InAlS2 in Cm was studied in PET-OMAD-S (machine-learned potential), where its E_form equals -0.79 eV atom⁻¹. ordered Cd0.125Hg0.375Zn0.5Te in P3m1 was studied in HSE06 hybrid DFT, where its theoretical bandgap energy equals 0.80 eV. ordered IrSbSe0.25S0.75 in R3 was studied in rSCAN (remark: doubtful: it includes the strain energy of another functional's geometry), where its E_form equals -0.57 eV atom⁻¹. Ru4SiGe in Pmc21 was studied in DFT (PBEsol), where its average volume per atom equals 13.2 A^3/atom. Within DFT (PBEsol), Hf3ZrO8 in P-4m2 (-2% biaxial strain in the (110) plane) is found to have an ε⊥ (normal to the (110) plane) of 0.810 %. C4H10N2O4 in P212121 ((001) biaxial strain, ε = -1%) was studied in HSE06+D3, where its CBM effective mass equals 3.01 mₑ. HfO3 in Cmcm ((010) biaxial strain, ε = +0.5%) was studied in optB88-vdW, where its theoretical bandgap energy equals 2.92 eV. Within PET-OMat-S (machine-learned potential), Cd2Zn5S7 in R3m is found to have an E_form of -0.74 eV atom⁻¹. Within MACE-MPA-0 (machine-learned potential), Ce2Li2O2TeS in Imma is found to have a K0 of 48 GPa. Within r2SCAN meta-GGA, PdMn in P4/mmm (12 GPa) (remark: not the ground state; doubtful: it relaxed to a cell whose proportions differ from the given one's by over 8%) is found to have an average volume per atom of 14.0 A^3/atom. Experiment gives PdMn (P4/mmm) at ambient pressure a volume of 14.84 Å³/atom (diffraction). NiCo3Zr2Si4 in C222 was studied in r2SCAN meta-GGA, where its K0 equals 188 GPa. ordered LiGaSe1.5Te0.5 in C2 (constrained to the Li2Ga2S3Te lattice) was studied in HSE06 hybrid DFT, where its theoretical bandgap energy equals 3.14 eV.